wurtzite HgS / PBE / V/N: 26.9 Å3/atom [measured: HgS (F-43m): volume = 25.05 Å³/atom (diffraction)]
AgCuAl [I4mm, tetragonal] / EAM (force field) / V/N: 15.7 Å3/atom
Y2MnNiO6 [P-6m2], 1 + 1 superlattice / PET-OMat-S (machine-learned potential) / V/N: 12.7 Å3/atom
Mg2ZnCdO4 [P-4m2], 1 + 1 superlattice / PBEsol / V/N: 12.9 Å3/atom
HCdOBr [P63mc, hexagonal] / PBEsol / V/N: 16.0 Å3/atom
LaPtSi [I41md, tetragonal] / PBE / V/N: 22.3 Å3/atom
PbGeZn2O4 [P4mm, tetragonal], 2 + 2 superlattice / rev-vdW-DF2 / V/N: 16.0 Å3/atom
ZrNbN2 [P-6m2, hexagonal] / PBE / V/N: 11.4 Å3/atom